Calculated properties

Compound	Symmetry	System	Functional	Remark	Result	measured
CoZnO2	P3m1	-	PET-OMat-S (machine-learned potential)	-	elastic constant C44 29.85 GPa; Poisson's ratio (Hill average) 0.384; longitudinal speed of sound in a polycrystal 5.811 km/s; transverse speed of sound in a polycrystal 2.520 km/s; elastic Debye temperature 366.6 K	-
C3GeSi3Sn	P3m1	+2.4% isotropic strain within the (11-20) plane	DFT (PBE)	-	strain normal to the (11-20) plane -1.165 %	-
Ga2InO6Y	P-3m1	+3% biaxial strain in (0001), no Poisson relaxation	DFT (PBEsol)	-	hole mass (harmonic mean over directions) 1.918 m_e; energy relative to the unstrained cell 23.35 meV/atom; mean in-plane stress, positive in tension 10.07 GPa	-
Pb2ZrHfO6	R3m	+0.8% uniaxial strain along [0001]	r2SCAN meta-GGA	-	mean electron effective mass 0.36 m_e	-
Sn2S3Se	P3m1	+1% biaxial strain in the (0001) plane, other dimensions held	PBEsol+D3(BJ)	-	calculated smallest direct gap 0.937 eV	-
PtSnTh	F-43m	-	PET-OMat-S (machine-learned potential)	-	shear modulus (Hill average) 42.37 GPa; Young's modulus (Hill average) 112.7 GPa; elastic constant C11 185.2 GPa; elastic constant C12 73.32 GPa; elastic constant C44 35.13 GPa; Poisson's ratio (Hill average) 0.330	-
InN	P6_3/mmc	-	GFN1-xTB (tight binding)	-	volume 15.2 Å³/atom	InN (P63mc): volume 15.39 Å³/atom (diffraction)
ordered PbS0.5Se0.5	P4/mmm	-	r2SCAN meta-GGA	-	shear modulus (Hill average) 30.72 GPa; Young's modulus (Hill average) 77.60 GPa; energy relative to the C2/m structure 6.35 meV/atom; Poisson's ratio (Hill average) 0.263; longitudinal speed of sound in a polycrystal 3.509 km/s	-
AgBr2Cu	P-4m2	-	GFN1-xTB (tight binding)	-	calculated band gap 2.11 eV	-
AlInMgO4	Imma	-	DFT (PBE)	-	formation energy -2.37 eV/atom	-
AsGa6Sb5	Pm	-	DFT (PBEsol)	-	density 5.536 g/cm³; mean distance to the nearest neighbour 2.581 Å; lattice constant a 7.396 Å; lattice constant b 4.276 Å; lattice constant c 10.45 Å; β of the conventional cell 90.05 °	-
Al6N5As	Cm	-	revTPSS	doubtful: it includes the strain energy of another functional's geometry	formation energy -1.07 eV/atom	-
GeSn2N4	P21/m	-	DFT (PBEsol)	-	lowest optical phonon at the zone centre (negative if imaginary) 60.90 cm⁻¹	-
ordered Cd0.5Hg0.5Br2	-	2D sheet, +3.2% in-plane uniaxial strain perpendicular to the shortest lattice vector, other dimensions fixed	HSE06@PBE	-	calculated band gap 3.16 eV	-
AsKSn	P6_3/mmc	-	SevenNet-l3i5 (machine-learned potential)	-	volume 35.9 Å³/atom	AsKSn (P63mc): volume 31.13 Å³/atom (diffraction)
AuGe2SbTe5	P3m1	-1% isotropic strain within the (0001) plane	DFT (PBE)	-	lattice constant a 4.208 Å; lattice constant c 16.38 Å; density 7.283 g/cm³; mean distance to the nearest neighbour 2.942 Å; shortest distance from Au to its first shell of neighbours 2.805 Å; longest distance from Au to its first shell of neighbours 2.974 Å	-